Crystal & Space group & Theory & Result & lab value \\
\hline
ZnHgCa₂Se₄ & #121 & HSE06 & calculated direct band gap 2.16 eV; calculated band gap in the presence of spin-orbit coupling 1.92 eV & - \\
GaY₃O₆ & #36 & HSE06 & calculated direct band gap 5.57 eV; calculated band gap in the presence of spin-orbit coupling 5.44 eV & band gap 5.49 eV (powder, UV-visible absorption) \\
SnTlI₃ & #63 & HSE06 & calculated direct band gap 2.33 eV; calculated band gap in the presence of spin-orbit coupling 1.91 eV; ρ 5.60 g cm⁻³; formation energy ΔEcp relative to the most competing phases 3 meV/atom & - \\
BeZn₃Se₄ & #215 & HSE06 & calculated direct band gap 3.05 eV & - \\
PdMgLa₂O₆ & #14 & r2SCAN & calculated direct band gap 2.11 eV & - \\
TiFe₂Ba₃O₈ & #40 & r²SCAN+U & calculated direct band gap 2.13 eV & - \\
scheelite-type WBaO₄ & - & r²SCANh & calculated direct band gap 6.22 eV; calculated band gap in the presence of spin-orbit coupling 6.12 eV; ρ 6.36 g cm⁻³; formation energy ΔEcp relative to the most competing phases -92 meV/atom & density 6.4 g/cm³ (tetragonal) \\
hexagonal Li₂O₂ & #194 & r2SCAN & calculated direct band gap 2.83 eV & optical gap 3.0 eV (powder, 295 K, UV/Vis diffuse reflectance) \\
Na₂Sb₄O₇ & #15 & r²SCANh & calculated direct band gap 4.24 eV; ρ 4.53 g cm⁻³; formation energy ΔEcp relative to the most competing phases -6 meV/atom & density 4.58 g/cm³ \\
TaMo2O6 & P42/mnm & HSE06 & calculated direct band gap 1.25 eV; calculated band gap in the presence of spin-orbit coupling 1.05 eV; ρ 7.45 g cm⁻³; formation energy ΔEcp relative to the most competing phases 16 meV/atom & - \\
ScBiS₃ & #161 & HSE06 & calculated direct band gap 2.45 eV & - \\
CaHfB₂O₆ & #148 & r²SCANh & calculated direct band gap 6.70 eV; ρ 4.99 g cm⁻³; formation energy ΔEcp relative to the most competing phases -1 meV/atom & - \\
LiSnN & P63mc & HSE06+D3 & calculated direct band gap 2.31 eV; calculated band gap in the presence of spin-orbit coupling 1.26 eV; ρ 5.51 g cm⁻³; formation energy ΔEcp relative to the most competing phases 110 meV/atom & - \\
chalcopyrite AgAlS2 & I-42d & HSE06 & calculated direct band gap 3.19 eV & band gap 3.13 eV (chalcopyrite) \\
Ga₂Mg₂Te₅ & #164 & r²SCANh & calculated direct band gap 0.88 eV; calculated band gap in the presence of spin-orbit coupling 0.62 eV; ρ 5.02 g cm⁻³; formation energy ΔEcp relative to the most competing phases 39 meV/atom & - \\
CaBaTe₄ & #125 & HSE06 & calculated direct band gap 1.58 eV & - \\